DFT results

Q: What does r2SCAN give for Ca2AgCd in P4/mmm (on the lattice of Ca2AgIn)?
A: The mean nearest-neighbour distance is 3.264 angstrom and the average of the 8 shortest interatomic distances from the Cd site is 3.264 angstrom.

Q: What does BEEF-vdW give for monoclinic Zn2Mg2La in C2/m?
A: The mean atomic volume is 24.2 Å^3/atom.

Q: What does optB88-vdW give for TiNBr in R-3m (-3% uniaxial strain along [11-20]) (remark: without LO-TO splitting)?
A: The highest optical phonon frequency at Γ is 604 1/cm.

Q: What does r2SCAN give for rhombohedral BiNa7O6 in R3?
A: The mean atomic volume is 13.6 Å^3/atom.

Q: What does PBEsol give for orthorhombic PdCs2Te2 in Immm (remark: without LO-TO splitting)?
A: The highest optical phonon frequency at Γ is 204 1/cm.

Task: estimate the PBEsol result for Nb2AlC in R-3m.
Answer: mean atomic volume 14.6 Å^3/atom

Task: estimate the r2SCAN result for rhombohedral LiPdBa2 in R3m (on the lattice of Ba2NiLi) (remark: doubtful: differences from other cells or methods may come from unequal k-meshes, smearings or other settings).
Answer: lowest zone-centre optic mode frequency (negative when imaginary) 44.02 1/cm

Q: What does HSE06 give for Na2ZnGeCl6 in R3?
A: The computed band gap is 4.71 eV.

Q: What does Stillinger-Weber (force field) give for monoclinic Zn7S4TeSe2 in Cm (remark: without LO-TO splitting)?
A: The highest optical phonon frequency at Γ is 445 1/cm.

Task: estimate the MACE-MPA-0 (machine-learned potential) result for Gd2Si2O7 in C2/m (+0.75% biaxial strain in the (100) plane).
Answer: lowest zone-centre optic mode frequency (negative when imaginary) 73.75 1/cm

Q: What does HSE06 give for CsK2BiF6 in R3 (at 6 GPa)?
A: The computed E_g^dir is 6.293 eV.

Q: What does PBEsol on HSE06 bands+SOC give for NbN in I41md (-2.4% biaxial strain in the (001) plane)?
A: The hole mobility at 300 K averaged over x, y and z is 361.4 cm² V⁻¹ s⁻¹, the in-plane averaged hole mobility μ_h (strained plane, T = 300 K) is 464.5 cm² V⁻¹ s⁻¹ and the hole mobility perpendicular to the strained plane at 300 K is 155.1 cm² V⁻¹ s⁻¹.

Task: estimate the r2SCAN result for trigonal Zn5MgS3Se3 in P3m1 (+2.4% biaxial strain in the (0001) plane, other dimensions held).
Answer: lowest zone-centre optic mode frequency (negative when imaginary) 34.40 1/cm, orientationally averaged electronic relative permittivity ε_r,∞ 5.527, zero-frequency electronic refractive index (directional average) 2.351 and birefringence Δn (n_e − n_o) -0.034

Q: What does HSE06 give for trigonal CdGeTeO6 in P312?
A: The computed band gap is 3.87 eV.

Q: What does r2SCANh give for AuCuSc2O4 in P-6m2 (at 4 GPa)?
A: The computed E_g^dir is 3.239 eV.

Q: What does PBEsol give for Mg2HgZnTe4 in Pmm2 (-0.8% biaxial strain in the (100) plane)?
A: The lowest zone-centre optic mode frequency (negative when imaginary) is 24.16 1/cm.

Task: estimate the HSE06 result for trigonal AlGa2PSb2 in P3m1 (+2% biaxial strain in the (10-10) plane, other dimensions held).
Answer: E(ε) − E(0) 9.484 meV per atom and average in-plane stress (tensile positive) 2.771 GPa

Task: estimate the PET-OMAD-S (machine-learned potential) result for trigonal Al2YSc3N6 in P-3m1.
Answer: mean atomic volume 10.7 Å^3/atom

Task: estimate the PBEsol result for orthorhombic MoV2O8 in Cmm2 (-1% biaxial strain in the (001) plane).
Answer: lowest zone-centre optic mode frequency (negative when imaginary) -112.4 1/cm, orientationally averaged electronic relative permittivity ε_r,∞ 6.143 and zero-frequency electronic refractive index (directional average) 2.478

Q: What does PBEsol give for tetragonal V2ScYO8 in I-4 (+0.75% biaxial strain in the (001) plane)?
A: The computed band gap is 2.47 eV.

Q: What does r2SCAN give for CsLi2BiBr6 in R-3?
A: The lowest zone-centre optic mode frequency (negative when imaginary) is 30.49 1/cm, the orientationally averaged electronic relative permittivity ε_r,∞ is 3.030, the zero-frequency electronic refractive index (directional average) is 1.741 and the birefringence Δn (n_e − n_o) is -0.189.

Task: estimate the r2SCAN result for LiAlI4 in I-4 (-1% biaxial strain in the (100) plane).
Answer: mean atomic volume 40.9 Å^3/atom

Q: What does HSE12 give for monoclinic NiPt2Co in P2/m?
A: The mean atomic volume is 13.8 Å^3/atom.

Task: estimate the PBEsol result for tetragonal NbAlO4 in I4_1md.
Answer: mean atomic volume 10.3 Å^3/atom

Task: estimate the PET-OMat-S+D3(BJ) (machine-learned potential) result for 2H-WS2 in P6_3/mmc.
Answer: mean atomic volume 17.6 Å^3/atom
Experiment gives it a volume of 17.68 Å³/atom (diffraction).

Q: What does r2SCAN give for orthorhombic W3Nb in Immm (at 4 GPa)?
A: The mean atomic volume is 16.1 Å^3/atom.

Q: What does vdW-DF-cx give for CaCu in Cmcm?
A: The computed band gap is 0.00 eV.

Q: What does LAK give for tetragonal AlCu2Ti in P4/mmm?
A: The mean atomic volume is 14.1 Å^3/atom.
Experiment gives AlCu2Ti (Fm-3m) a volume of 13.66 Å³/atom (diffraction).

Task: estimate the PBEsol result for orthorhombic PbSn5SiO8 in Imm2 (remark: doubtful: the cell and its end members may not have kept one structure).
Answer: excess enthalpy over a mechanical mixture of F-43m Sn6SiO8 and F-43m Pb6SiO8 -8.076 meV per atom

Q: What does PBEsol give for tetragonal GaCaSr2N3 in P4/mmm (remark: without LO-TO splitting)?
A: The highest optical phonon frequency at Γ is 808 1/cm.

Q: What does HSE06 give for trigonal Ni3Ca2 in P-3m1 (on the lattice of Sr2Ni3) (remark: without LO-TO splitting)?
A: The highest optical phonon frequency at Γ is 255 1/cm.

Q: What does PBEsol give for tetragonal Sn3Mn4Ba4Ge in I4mm (remark: not the ground state)?
A: The net spin moment is 1.29 μB per atom.